r²SCAN predicts that ThMn2Be2 (I4/mmm) has a volume of 16 Å³/atom.
r²SCAN gives Mn<sub>4</sub>UB<sub>4</sub> (Immm) a volume of 10 Å³/atom.
r²SCAN predicts that KB<sub>2</sub>F<sub>7</sub> (Pa-3) has a volume of 13 Å³/atom.
r²SCAN+U gives CrFe<sub>2</sub>CdO<sub>6</sub> (P1) a volume of 11 Å³/atom.
r²SCAN gives LiYSn (P63/mmc) a volume of 23 Å³/atom.
r²SCAN predicts that KPt2Al (P63/mmc) has a volume of 25 Å³/atom.
r²SCAN predicts that Bi<sub>2</sub>OClF<sub>3</sub> (C2/m) has a volume of 17 Å³/atom.
r²SCAN+rVV10 predicts that Ag4PbHgO4 (C2) has a volume of 16 Å³/atom.
HSE06 predicts that Y2MnCrO7 (Imma) has a volume of 11 Å³/atom.
r²SCAN predicts that PdCs<sub>7</sub>AsP (Amm2) has a volume of 76 Å³/atom.
r²SCAN+U gives Li3V2O5 (P-1) a volume of 9 Å³/atom.
r²SCAN gives YAu (Cmcm) a volume of 24 Å³/atom. Experiment gives YAu (Pm-3m) a volume of 22.54 Å³/atom (diffraction).